TPSS gives BaSrSi4 [#10] (remark: doubtful: it includes the strain energy of another functional's geometry) an enthalpy of mixing ΔH_mix from the P-3m1 end members BaSi2 and SrSi2 of 3.471 meV/atom. PET-OMat-S (machine-learned potential) gives Fe2Pd6CuAg [#8] a volume per atom of 15 Å³ per atom. DFT-r2SCAN gives a neutral vacant Ga site (site 1 of 2) in MnGa2S3Te [#1] (35-atom host supercell, chemical potentials taken from the elemental phases) an E_f of 3.3 eV. r2SCAN+rVV10 gives RuFeTe4 [#10] a calculated width of the largest electronic gap close to E_F of 0.414 eV and a calculated HOMO-LUMO energy gap ΔE_HL of 0.414 eV. Experiment gives HgS (F-43m) a volume of 25.05 Å³/atom (diffraction). DFT-PBEsol predicts that wurtzite mercury(II) sulfide [#186] has a volume per atom of 26 Å³ per atom. WC gives Ta2Nb2CN3 [#164] a density of electronic states g(E) within roughly 0.4 eV on either side of the Fermi level of 0.381 states/eV per atom. DFT-PBEsol gives the (100) K2MnI5 surface [#107] (slab thickness = 12.5 Å) a specific surface energy of 0.1 J/m2. DFT-HSE06 predicts that the (010) Sr2PdAuIn4 surface [#38] (slab thickness = 6.8 Å) has a density of electronic states g(E) within roughly 0.2 eV on either side of the Fermi level of 0.449 states/eV per atom. DFT (LDA) gives Al5S6 [#12] a density of electronic states g(E) within roughly 0.4 eV on either side of the Fermi level of 0.244 states/eV per atom. DFT-HSE06 gives MgCdZn5O7 [R3m] a calculated width of the largest electronic gap close to E_F of 2.021 eV and a calculated HOMO-LUMO energy gap ΔE_HL of 2.021 eV. rVV10 gives a sheet of In7GaSe5S3 [Pm] (2 layers) a conduction-band effective mass of 0.16 m₀. PET-OMat-S (machine-learned potential) gives the (101) V8Sn surface [#139] (slab thickness = 5.8 Å) a specific surface energy of 2.2 J/m2.